Simulation summary

## ZrOSe (space group R-3m), no spin
r2SCAN+rVV10 results
volume: 18.0 Å³ per atom

## Hg5Ni3O8 (space group R-3m)
DFT (r2SCAN) results
volume: 13.9 Å³ per atom

## Ag3GaI4 (space group Cmcm)
DFT (r2SCAN) results
volume: 34.4 Å³ per atom

## LaVO4 (space group P21/c), no spin
r2SCANh results
volume: 13.8 Å³ per atom
experimental value: LaVO4 (P21/c): volume = 13.90 Å³/atom (293 K, diffraction)